1. BaSrTe2 (space group No. 166), +1.5% uniaxial strain along [11-20]: PBEsol mean atomic volume 39.1 Å^3/atom
2. VZn3 (space group No. 69): PBEsol magnetization M 0.55 μ_B/atom
3. HfTiMoCu (space group No. 99): r2SCAN electrical resistivity at 300 K 30.2 μΩ cm
4. RbMgZnBO3Br2 (space group No. 146): SevenNet-l3i5 (machine-learned potential) mean atomic volume 24.8 Å^3/atom
5. In4AlN5 (space group I-4m2): evGW@r2SCAN calculated smallest direct gap 0.714 eV
6. CsRb2NaF4 (space group No. 44): SG4 (remark: doubtful: it includes the strain energy of another functional's geometry) formation energy -2.51 eV/atom
7. ω-Fe: PBEsol (remark: doubtful; without LO-TO splitting) ω_max(Γ) 352 cm⁻¹
8. Cd2HgS2Te (space group Imm2): r2SCAN directional harmonic mean hole mass ⟨1/mh*⟩⁻¹ 0.155 mₑ
9. LaScGa2 (space group P4/mmm), +1% uniaxial strain along [001]: r2SCAN DOS near EF (about ±0.2 eV) 0.557 states/eV per atom, mean magnitude of the group velocity on the Fermi surface 4.111 10⁵ m/s, total energy per atom referenced to zero strain 0.510 meV atom⁻¹, uniaxial stress (tension positive) 0.872 GPa
10. Hf2ZrTiS4Se4 (space group No. 1): LDA (remark: doubtful: it includes the strain energy of another functional's geometry) formation energy -1.44 eV/atom
11. Ge6S5Se (space group No. 164): PBEsol formation energy -0.28 eV/atom
12. As2Se3 (space group No. 164), at 1 GPa: HSE06+D3 mean atomic volume 22.5 Å^3/atom [measured: As2Se3 (P21/c) at ambient pressure: volume 25.62 Å³/atom (diffraction)]
13. Cu6AlGa (space group No. 187): PBEsol B0 153 GPa
14. 2H-GaP: HSE06 calculated energy band gap 2.18 eV [measured: GaP (P63mc): band gap 2.19 eV (nanostructure, film, 10 K, photoluminescence excitation)]
15. K3Li2I5 (space group Imm2): PBEsol static εr 5.7
16. ZrTiZn (space group No. 107): PET-OMat-S (machine-learned potential) formation energy -0.16 eV/atom